Crystal, Space group, Case, Functional, Result, experiment
orthorhombic NiSi2(110) surface, Pnnm, non-spin-polarized, r²SCAN, surface energy 1.3 J/m², -
hexagonal Au2Th2BaSi4, P-6m2, -, GGA-PBE, calculated band gap 0.0 eV, -
cubic K3Sb, Fm-3m, interstitial H, "the study of a defect (r²SCAN+rVV10, against HSE06's band edges)", "defect's formation energy in mid-gap, under the growth that favours it 1.06 eV", -
CeIrSb, Pnma, -, r²SCAN, density 11.22 g/cm³; energy above competing phases -4 meV/atom; cohesive energy 5.54 eV/atom; states at Fermi level 1.09 per eV per atom, -
orthorhombic PbIr2Th2, Cmmm, -, GGA-PBEsol, magnetic moment 0.0 μB per atom, -
orthorhombic ZnRhSb, Pnma, -, r²SCAN, volume 19 Å³ per atom, -
hexagonal InScS2, P6_3/mmc, -, r²SCAN, density 4.13 g/cm³; energy above competing phases 42 meV/atom; cohesive energy 4.59 eV/atom, -
hexagonal Ir3CsGe5(0001) surface, P6/mmm, -, r²SCAN+rVV10, surface energy 0.2 J/m², -
cubic PdTcHf2, Fm-3m, -, r²SCAN+rVV10, magnetic moment 0.0 μB per atom, -
orthorhombic InNi2Y3, Amm2, -, r²SCAN, volume 23 Å³ per atom, -
orthorhombic YSBr, Pmmn, -, rev-vdW-DF2, formation energy -2.1 eV per atom, -
γ-SnF2, -, -, r²SCAN, density-of-states mass of the electrons 1.36 mₑ; electron mass in the lightest direction 0.62 mₑ; electron mass in the heaviest direction 0.83 mₑ; electrons' distance to the next band at their edge 0.00 eV; density-of-states mass of the holes 1.77 mₑ; hole mass in the lightest direction 1.74 mₑ, -
tetragonal ThBi2O4Cl2, I4/mmm, -, HSE06, calculated least direct gap 4.07 eV, -
Li2WO4, Fd-3m, -, GGA-PBE, formation energy -2.2 eV per atom, Li2WO4 (R-3): formation enthalpy -1603 kJ/mol
LuNiSi3, Cmmm, "(001) surface, no spin", r²SCAN, surface energy 1.9 J/m², -
Be(OH)2, P-4m2, -, r²SCAN+rVV10, volume 7 Å³ per atom, Be(OH)2 (P212121): volume 7.38 Å³/atom (diffraction)